Computed values

4H-carborundum (space group No. 186), -2% uniaxial strain along [0001]
functional: PBEsol
remark: without LO-TO splitting
top optical phonon: 938 cm-1
experiment: unstrained SiC (3C (zinc blende), F-43m): highest zone-centre phonon 797.5 cm⁻¹ (292 K, FTIR reflectance)

Sn$_{2}$CuLi (space group No. 164)
functional: PBE
volume: 21.4 Å³/atom

YSc2N3 (space group C2/m), +1% biaxial strain in the (001) plane
functional: r2SCAN
volume: 12.7 Å³/atom

CdSnS$_{2}$ (space group No. 8)
functional: MACE-MPA-0+D3(BJ) (machine-learned potential)
remark: doubtful
energy of formation: -0.53 eV/atom

Ru$_{3}$W (space group No. 221)
functional: BLYP
density of states within about 0.2 eV of the Fermi level: 0.987 states/eV per atom
mean Fermi velocity: 4.623 10⁵ m/s
shear modulus (Hill average): 141.8 GPa
Young's modulus (Hill average): 362.6 GPa
elastic constant C11: 396.3 GPa
elastic constant C12: 211.3 GPa

VTaCN (space group No. 174)
functional: PBEsol
volume: 10.5 Å³/atom

ordered In$_{0.25}$Al$_{0.75}$P (space group No. 156), +1% biaxial strain in the (11-20) plane
functional: GFN1-xTB (tight binding)
volume: 23.0 Å³/atom

Ag$_{3}$Pd (space group No. 139)
functional: PBE
remark: without LO-TO splitting
top optical phonon: 174 cm-1

Al$_{3}$ScZn$_{2}$O$_{8}$ (space group No. 166), +1.6% biaxial strain in the (0001) plane, other dimensions held
functional: rigid-ion Morse (force field)
energy relative to the unstrained cell: 7.342 meV/atom
mean in-plane stress, positive in tension: 7.093 GPa

Ca2AsCl (space group P3m1), +3% biaxial strain in the (0001) plane, other dimensions held
functional: PBEsol
mean distance to the nearest neighbour: 2.852 Å
shortest distance from As to its first shell of neighbours: 2.877 Å
longest distance from As to its first shell of neighbours: 2.995 Å

BiSb3Te6 (space group Cm), +2.4% biaxial strain in the (100) plane, other dimensions held
functional: PBE+D3(BJ)
energy relative to the unstrained cell: 10.69 meV/atom
mean in-plane stress, positive in tension: 2.114 GPa

Cu$_{3}$PAs (space group No. 187)
functional: PBEsol
density: 5.865 g/cm³
mean distance to the nearest neighbour: 2.248 Å
lattice constant a: 3.792 Å
lattice constant c: 6.741 Å
mean distance from the Cu site to its first shell of neighbours: 2.355 Å

zinc-blende gallium monoarsenide (space group No. 216), +3% biaxial strain in the (001) plane, other dimensions held
functional: PBE
energy relative to the unstrained cell: 16.92 meV/atom
mean in-plane stress, positive in tension: 3.547 GPa

ordered Si$_{0.5}$Ge$_{0.5}$ (space group No. 166), +3% biaxial strain in the (10-10) plane
functional: PBE
energy relative to the unstrained cell: 19.93 meV/atom
mean in-plane stress, positive in tension: 4.539 GPa

ordered KTa$_{0.5}$Nb$_{0.5}$O$_{3}$ (space group No. 225)
functional: r²SCAN+rVV10
energy of formation: -2.90 eV/atom

Cu$_{4}$AgCo (space group No. 8)
functional: PET-OMat-S (machine-learned potential)
volume: 12.7 Å³/atom

ScGe$_{2}$SbTe$_{5}$ (space group No. 156), at 2 GPa
functional: rev-vdW-DF2
lattice constant a: 4.157 Å
lattice constant c: 16.82 Å
density: 6.268 g/cm³
mean distance to the nearest neighbour: 2.902 Å
shortest distance from Te to its first shell of neighbours: 2.867 Å
longest distance from Te to its first shell of neighbours: 3.225 Å

PbP, sheet
functional: HSE06
electron affinity: 4.49 eV

GaBN$_{2}$ (space group No. 115)
functional: LDA
mean electron mass: 0.48 m_e

rock-salt scandium(III) nitride, +2% biaxial strain in the (111) plane
functional: PET-MAD-S 1.6 (machine-learned potential)
volume: 11.6 Å³/atom
experiment: unstrained ScN (Fm-3m): volume 11.46 Å³/atom (diffraction)

ordered CdSe$_{0.2}$Te$_{0.8}$ (space group No. 82), +3% uniaxial strain along [110]
functional: PET-OMat-S+D3(BJ) (machine-learned potential)
volume: 33.6 Å³/atom

wurtzite indium mononitride, +1% biaxial strain in the (11-20) plane
functional: SevenNet-l3i5+D3(BJ) (machine-learned potential)
lowest optical phonon at the zone centre (negative if imaginary): 83.86 cm⁻¹

NaCl-type tin monoarsenide
functional: WC
density of states within about 0.2 eV of the Fermi level: 0.310 states/eV per atom
mean Fermi velocity: 15.13 10⁵ m/s

W$_{2}$Mg (space group No. 227)
functional: PBE
Poisson's ratio (Hill average): 0.329
longitudinal speed of sound in a polycrystal: 4.597 km/s
transverse speed of sound in a polycrystal: 2.320 km/s
elastic Debye temperature: 293.9 K

rutile germanium(IV) oxide (space group No. 136), at 8 GPa
functional: PBE+D3(BJ)
elastic constant C44: 150.1 GPa
experiment: GeO2 (P42/mnm) at ambient pressure: C44 161.5 GPa (single crystal, ultrasonics)

HfZnP$_{2}$ (space group No. 160), at 1 GPa
functional: HSE06@PBE
calculated smallest direct gap: 2.406 eV

MgO (space group P42/mnm)
functional: r²SCAN+D3(BJ)-ATM
calculated band gap: 4.20 eV
experiment: MgO (Fm-3m): band gap 7.77 eV (reflectance)

nickel monosilicide (space group No. 59), -1.2% biaxial strain in the (100) plane
functional: PBEsol
longest distance from Si to its first shell of neighbours: 2.373 Å
strain normal to the (100) plane: 2.074 %

Cu$_{2}$BaO$_{2}$ (space group No. 141)
functional: LDA+U
hole mass (harmonic mean over directions): 0.851 m_e

hcp copper
functional: PBEsol
lowest optical phonon at the zone centre (negative if imaginary): 112.6 cm⁻¹

ordered Sn$_{0.25}$Ge$_{0.75}$ (space group No. 156), +1.6% biaxial strain in the (0001) plane
functional: PBEsol
volume: 26.4 Å³/atom

ordered InAl$_{0.5}$Ga$_{0.5}$O$_{3}$ (space group No. 8)
functional: PBEsol
remark: doubtful
hole mass (harmonic mean over directions): 8.751 m_e